Simulation summary

When Zr$_{2}$Hf$_{2}$GeO$_{10}$ (R$\bar{3}$m) is calculated with PBEsol0, the calculated band gap is 4.52 eV.
When ordered W$_{0.5}$Mo$_{0.5}$SSe (Cm) is calculated with PBE+D3(BJ), the shortest distance from S to its first shell of neighbours is 2.404 Å and the longest distance from S to its first shell of neighbours is 2.412 Å.
When CdTeO$_{4}$ (F$\bar{4}$3m) (pressure: 1.5 GPa) is calculated with PBE0, the calculated band gap is 4.26 eV.
We ran revTPSS on Hf3TaTi2N6 (C2/m) and found that its calculated band gap is 0.00 eV.
Measurements on Si3N4 (amorphous) find an electron mass of 0.5 m_e (film, approximate value). When willemite-II Si$_{3}$N$_{4}$ ([111] axis strained uniaxially by +1.5%) is calculated with DFT-PBEsol (remark: doubtful: the k-points may have missed a band edge, or a crossing of bands), the electron effective mass is 0.82 m_e.
We ran EAM (force field) on Al$_{2}$CuAg (R3m) and found that its shear modulus (Hill average) is 35.30 GPa, its Young's modulus (Hill average) is 95.65 GPa, its elastic constant C11 is 166.3 GPa, its elastic constant C12 is 88.57 GPa, its elastic constant C13 is 78.46 GPa and its elastic constant C33 is 165.6 GPa.
When MnSe2 (pyrite, Pa-3) is measured, the ordered moment is 5 μB (for Mn). When MnSe$_{2}$ (Pa$\bar{3}$) is calculated with DFT-r2SCAN, the largest spin moment on one atom is 4.453 μB.
We ran rev-vdW-DF2 on WPbS$_{3}$Se (P3m1) and found that its volume is 21.8 Å³/atom.
When 2H-WSe$_{2}$ (pressure: 6 GPa) is calculated with DFT (LDA), the lowest optical phonon at the zone centre (negative if imaginary) is 39.62 cm⁻¹.
Experimentally, Cu2S (P43212) has a volume of 15.02 Å³/atom (diffraction). We ran PBE+U on Cu$_{2}$S (Pn$\bar{3}$m) and found that its volume is 20.4 Å³/atom.
We ran DFT-PBE on ordered Hf$_{1.5}$Ti$_{0.5}$AlC (P$\bar{3}$m1) (P$\bar{3}$m1-type order, 0% pairs of dissimilar atoms) (remark: doubtful: it includes the strain energy of another functional's geometry) and found that its energy relative to the P3m1 order is 1.433 meV/atom.
When MoTi$_{2}$ZrSi$_{8}$ (C222) ([001] axis strained uniaxially by -1.2%) is calculated with DFT-PBE, the density of states within about 0.4 eV of the Fermi level is 0.352 states/eV per atom, the energy relative to the unstrained cell is 2.274 meV/atom and the uniaxial stress, positive in tension is -3.860 GPa.
When MoH (P42/mmc) is calculated with DFT-PBEsol, the formation energy is 0.10 eV/atom.
When Mo$_{4}$N$_{3}$ (I4/mmm) is calculated with DFT-PBE, the calculated band gap is 0.00 eV.
We ran DFT (LDA) on ZrZnCu$_{2}$S$_{4}$ (I$\bar{4}$2m) (remark: doubtful) and found that its electron effective mass is 0.72 m_e.
When CoZnO2 (P3m1) is calculated with DFT-PBEsol, the magnetic moment is 0.72 μB/atom.
We ran DFT-PBEsol on AgSrSeH (P4/nmm) (remark: doubtful) and found that its hole mass (harmonic mean over directions) is 0.618 m_e.
We ran DFT-PBE on ordered TiSi$_{0.75}$Ge$_{0.25}$ (P2/m) ((001) plane strained biaxially by +1%) and found that its lattice constant a is 4.417 Å, its lattice constant b is 3.689 Å, its lattice constant c is 7.527 Å, its density is 4.735 g/cm³, its mean distance to the nearest neighbour is 2.621 Å and its shortest distance from Ge to its first shell of neighbours is 2.673 Å.
We ran DFT-PBE on Cr$_{2}$Ta (P6$_{3}$/mmc) (pressure: 20 GPa) and found that its calculated band gap is 0.00 eV.
When HfSSe (P$\bar{3}$m1) is calculated with HSE06@PBE, the calculated smallest direct gap is 2.485 eV.
We ran PBE+D3(BJ) on 4H-SnS2 (P63mc) and found that its shear modulus (Hill average) is 23.51 GPa, its Young's modulus (Hill average) is 57.76 GPa, its energy relative to the Fd-3m structure is -4.56 meV/atom and its Poisson's ratio (Hill average) is 0.229.
When CuSbF$_{4}$ (Cmmm) (pressure: 2 GPa) is calculated with PW91, the volume is 14.7 Å³/atom.
When ZnCd$_{2}$S$_{3}$ (Imm2) is calculated with DFT (LDA), the elastic Debye temperature is 261.3 K.
When ordered Cd$_{0.2}$Zn$_{0.8}$S (I$\bar{4}$m2) is calculated with MACE-MPA-0 (machine-learned potential), the elastic constant C44 is 38.62 GPa.